DFT results

LAK predicts that Co7Ni [Pmm2, No. 25] (remark: doubtful: it includes the strain energy of another functional's geometry) has a formation energy of 0.01 eV/atom. rigid-ion Morse (force field) gives Ba2SrZr3O9 [P4/mmm, No. 123] a Voigt–Reuss–Hill shear modulus of 102.5 GPa, a Hill-averaged Young's modulus of 258.5 GPa, a single-crystal elastic constant C11 of 383.1 GPa, a single-crystal elastic constant C12 of 80.09 GPa, a single-crystal elastic constant C13 of 79.13 GPa and a single-crystal elastic constant C33 of 383.6 GPa. PET-OMat-S (machine-learned potential) predicts that NiSi [Fm-3m, No. 225] has a ΔE relative to Pnma of 511.2 meV/atom. PBE gives FeCo2Sn3 [Cmmm] a magnetic moment of 0.59 μB/atom. SevenNet-0+D3(BJ) (machine-learned potential) gives Sb2Te3 [R-3m, No. 166] (remark: without LO-TO splitting) a highest Γ-point phonon frequency of 168 1/cm. Measurements on it find a highest zone-centre phonon of 165 cm⁻¹ (rhombohedral, Raman spectroscopy). PET-OMAD-S (machine-learned potential) predicts that ordered KCl0.6Br0.4 [R-3m, No. 166] has a bulk modulus of 18 GPa. PET-OMat-S (machine-learned potential) gives TiVW2N2 [C2221] a polycrystalline shear wave velocity of 2.585 km/s and an elastic Debye temperature θ_D of 378.5 K. PBE gives rock-salt ZrC [Fm-3m] a single-crystal elastic constant C44 of 154.3 GPa, a ν (Hill average) of 0.204, an isotropic aggregate V_P of 8.213 km/s, a polycrystalline shear wave velocity of 5.009 km/s and an elastic Debye temperature θ_D of 699.0 K. Experimentally, it has a C44 of 159.3 GPa (single crystal, 298 K, carbon-deficient, ZrC0.89 to ZrC0.94), a Poisson's ratio of 0.2 (face-centred cubic), a longitudinal speed of sound of 8.24 km/s (298 K) and a Debye temperature of 649 K (NaCl type, calorimetric). PBEsol gives ordered Cs0.5Na0.5PbBr3 [P4/mmm, No. 123] a lattice parameter along the a axis of 5.856 Å, a unit-cell parameter c of 11.72 Å, a mass density of 4.337 g cm⁻³, an average nearest-neighbor distance of 3.156 Å, a minimum first-shell coordination distance d_min of Cs of 4.141 Å and a distance from Cs to its farthest first-shell neighbor of 4.257 Å. rSCAN predicts that B2NAs [P-4m2, No. 115] (+0.5% biaxial strain in the (110) plane) has an atomic volume of 9.6 Å³ per atom. PBEsol predicts that TaNiAgZn [P4mm, No. 99] (at 8 GPa) has an atomic volume of 13.7 Å³ per atom. PBE gives Ti4W2AlSn [R-3m, No. 166] an atomic volume of 16.6 Å³ per atom. PBEsol predicts that AlInGa2O6 [R3] (on the lattice of ScInGa2O6) has an electron effective mass of 0.21 m0. MACE-MPA-0 (machine-learned potential) gives LaYO3 [P-3m1, No. 164] an atomic volume of 15.2 Å³ per atom. SevenNet-0 (machine-learned potential) predicts that Y3ScSi6N8O6 [Cm] (+0.5% uniaxial strain along [100]) has an atomic volume of 11.9 Å³ per atom. PBEsol predicts that BaSe3 [P-421m] (+3% uniaxial strain along [100]) has an atomic volume of 27.2 Å³ per atom. Measurements on unstrained BaSe3 (P-421m) find a volume of 28.15 Å³/atom (diffraction). PBEsol predicts that Li2ZrWO6 [R3, No. 146] (-1% biaxial strain in the (0001) plane) has a strain along the (0001) plane normal of 0.658 %. PET-OMat-S (machine-learned potential) predicts that Ni2Cu3Al [Pm, No. 6] has a lowest zone-center optical phonon frequency (negative if imaginary) of 58.90 1/cm. PBE predicts that ordered TaSi0.5Ge0.5 [Pmm2, No. 25] (+1.5% uniaxial strain along [010]) has an atomic volume of 16.6 Å³ per atom. HSE06@PBE predicts that ordered W0.5Mo0.5Te2 [Pmmn, No. 59] (remark: doubtful: the k-points may have missed a band edge, or a crossing of bands) has a calculated energy band gap of 1.16 eV. HSE06@PBE predicts that ordered Ge0.25Si0.75 [P2/m, No. 10] (+1% uniaxial strain along [100], other dimensions held) has a calculated E_g^dir of 1.014 eV. PBE predicts that Pt7Si4 [P-6m2] has a formation energy of -0.41 eV/atom. Stillinger-Weber (force field) predicts that ordered Cd0.5Zn0.5S0.75Se0.25 [R3m, No. 160] (+3% uniaxial strain along [0001]) has an energy difference ΔE with respect to the unstrained lattice of 6.026 meV/atom and a uniaxial stress σ (positive in tension) of 2.714 GPa. PBEsol gives PbAl2ZrO6 [I-42m, No. 121] an orientationally averaged effective hole mass (harmonic average) of 0.731 m0. GW (G₀W₀@PBEsol) predicts that 3R-MoSSe has a calculated energy band gap of 0.96 eV. In experiments on MoSSe (Janus 1H monolayer, P3m1), the optical gap is 1.75 eV (monolayer, 77 K, photoluminescence). PBEsol gives GeSi2O6 [C222, No. 21] an electron effective mass of 0.54 m0. EAM (force field) gives MoCo2 [Fd-3m] (remark: without LO-TO splitting) a highest Γ-point phonon frequency of 419 1/cm. PBEsol gives HfN [P6_3mc, No. 186] (at 5 GPa) a mass density of 11.40 g cm⁻³, an average nearest-neighbor distance of 2.081 Å and a shortest interatomic distance involving Hf of 2.081 Å. In experiments on HfN (cubic, Fm-3m) at ambient pressure, the density is 13.94 g/cm³ (theoretical (X-ray) density). PBEsol gives Nb3VSe4Te4 [P3m1, No. 156] a magnetic moment of 0.07 μB/atom. SevenNet-l3i5 (machine-learned potential) gives Ga2Al2GeO8 [Cm, No. 8] (+1.6% biaxial strain in the (001) plane) an energy difference ΔE with respect to the unstrained lattice of 5.589 meV/atom and a mean in-plane normal stress in the tension-positive convention of 5.147 GPa. r2SCAN predicts that rhombohedral BiAlO3 has a formation energy of -2.26 eV/atom. r2SCAN predicts that ordered PbSn0.5Ge0.5 [P-4m2, No. 115] (-3% uniaxial strain along [110]) has an average lateral strain of 1.164 %.